{"formula": "Sc2Pd3Al3", "sg": "P-4m2", "xc": "MACE-MPA-0 (machine-learned potential)", "formation energy per atom [eV atom⁻¹]": -0.72}
{"formula": "SiO2", "sg": "P6222", "xc": "MACE-MPA-0 (machine-learned potential)", "average volume per atom [Å³/atom]": 14.0, "measured": "volume = 13.23 Å³/atom (diffraction)"}
{"formula": "Ba3O9TaTi2", "sg": "P4/mmm", "case": "uniaxial strain ε = -3% along [100]", "xc": "PBE", "remark": "doubtful", "electronic DOS in a window of about ±0.4 eV centered on the Fermi energy [states/eV per atom]": 0.190, "spin polarization around the Fermi energy [%]": 11.89}
{"formula": "hexagonal NiSe", "xc": "MACE-MPA-0 (machine-learned potential)", "average volume per atom [Å³/atom]": 15.6, "measured": "volume = 15.55 Å³/atom (diffraction)"}
{"formula": "Cl4CuGa", "sg": "P2/m", "xc": "PET-OMAD-S+D3(BJ) (machine-learned potential)", "remark": "without LO-TO splitting", "ω_max(Γ) [1/cm]": 310}
{"formula": "wurtzite BeTe", "xc": "GW (G₀W₀@PBE)", "calculated E_g^dir [eV]": 3.833, "measured": "BeTe (zinc blende, F-43m): smallest direct gap = 4.1 eV (300 K, optical reflection)"}
{"formula": "As2BIn", "sg": "P3m1", "xc": "PBE", "formation energy per atom [eV atom⁻¹]": 0.28}
{"formula": "ordered Li0.5Na1.5O", "sg": "R-3m", "xc": "SevenNet-l3i5 (machine-learned potential)", "formation energy per atom [eV atom⁻¹]": -1.11}
{"formula": "CuNbO3", "sg": "R-3c", "case": "-2.4% uniaxial strain along [1-100]", "xc": "PET-OMat-S (machine-learned potential)", "average volume per atom [Å³/atom]": 11.4, "measured": "unstrained CuNbO3 (C2/m): volume = 13.54 Å³/atom (diffraction)"}
{"formula": "ordered Hf0.5Ti0.5O2", "sg": "P-4m2", "xc": "PBEsol", "mass density [g/cm^3]": 7.845, "⟨d_NN⟩ [Å]": 1.977, "a-axis lattice constant [Å]": 3.467, "c [Å]": 5.113, "mean Ti-site bond distance (CN = 4) [Å]": 1.953, "measured": "Hf0.5Ti0.5O2 (Pbcn): density = 7.21 g/cm³"}
{"formula": "cuprite (Cu2O)", "case": "uniaxial strain ε = +3% along [111]", "xc": "rigid-ion Morse (force field)", "remark": "without LO-TO splitting", "ω_max(Γ) [1/cm]": 702, "measured": "unstrained Cu2O (cuprite, Pn-3m): highest zone-centre phonon = 605 cm⁻¹ (single crystal, infrared reflectance with Kramers-Kronig transformation)"}
{"formula": "MoCo2", "sg": "Fd-3m", "xc": "PET-OMat-S (machine-learned potential)", "average volume per atom [Å³/atom]": 12.0}
{"formula": "O6Pb2TiZr", "sg": "Amm2", "xc": "PBE", "formation energy per atom [eV atom⁻¹]": -2.39}
{"formula": "MgO6Sn2Zn", "sg": "R3", "xc": "MACE-MPA-0+D3(BJ) (machine-learned potential)", "B_0 [GPa]": 159}
{"formula": "Mo2Se3Ta2Te5", "case": "ultrathin sheet", "xc": "r²SCAN", "calculated band gap E_g [eV]": 0.00}
{"formula": "NaLiLa2Sn4O12", "sg": "Pm", "xc": "PBEsol", "formation energy per atom [eV atom⁻¹]": -2.25}
{"formula": "AuCu2Sn", "sg": "Fm-3m", "xc": "PBEsol", "formation energy per atom [eV atom⁻¹]": -0.01}
{"formula": "HfMoO5", "sg": "Cm", "case": "Cm configuration, 71% heteroatomic pairs", "xc": "WC", "remark": "doubtful: it includes the strain energy of another functional's geometry", "energy relative to the ordered Pm structure [meV atom⁻¹]": -29.89}
{"formula": "ordered Sc0.6Ga0.4N", "sg": "I4/mmm", "xc": "PBE", "isotropic shear modulus μ (Hill approximation) [GPa]": 132.7, "polycrystalline Young's modulus (Hill) [GPa]": 324.6, "second-order elastic constant C11 [GPa]": 374.9, "second-order elastic constant C12 [GPa]": 49.64, "second-order elastic constant C13 [GPa]": 141.4}
{"formula": "NiPt", "sg": "Pm-3m", "xc": "PW91", "average volume per atom [Å³/atom]": 13.4}
{"formula": "I6PtRbTl", "sg": "F-43m", "xc": "PBEsol", "remark": "without LO-TO splitting", "ω_max(Γ) [1/cm]": 187}
{"formula": "CdSTe4", "sg": "Pmn2_1", "xc": "PBEsol", "formation energy per atom [eV atom⁻¹]": 0.08}
{"formula": "AlGa2N6Sc3", "sg": "C2/m", "xc": "PBEsol", "average volume per atom [Å³/atom]": 10.2}
{"formula": "AlAsGaN", "sg": "P3m1", "xc": "PBEsol", "remark": "doubtful: differences from other cells or methods may come from unequal k-meshes, smearings or other settings", "frequency of the lowest Γ-point optical mode (negative values denote imaginary frequencies) [1/cm]": 92.80}